Compound	Symmetry	Functional	Volume [Å³/atom]	experimental value
zircon-type lutetium orthovanadate	-	r2SCAN	12.8	volume = 12.80 Å³/atom (298 K, diffraction)
BiF5	I4/m	r²SCAN+rVV10	14.1	volume = 15.26 Å³/atom (diffraction)
Y2AlSi3	Imm2, No. 44	r2SCAN	19.6	-
LiSc2H3O2	R3m	r2SCAN	9.2	-
Cs2Ni3S4	Fmmm	r2SCAN	24.5	-
goethite (iron oxyhydroxide)	-	r²SCAN+U	8.7	volume = 8.63 Å³/atom (273 K, diffraction)
La2Hg2I	P63/mmc	r²SCAN+rVV10	31.7	-
TlInCl2	P21/m, No. 11	r²SCAN+rVV10	28.9	-
CuTe2 (copper ditelluride)	C2/m, No. 12	r²SCAN+rVV10	23.9	-
ZnNb2S4	Pmc21, No. 26	r²SCAN+rVV10	18.6	-
Sr2ZnAlGe2	P-6m2	r2SCAN	25.1	-
Li3CdO	R3m, No. 160	r2SCAN	13.6	-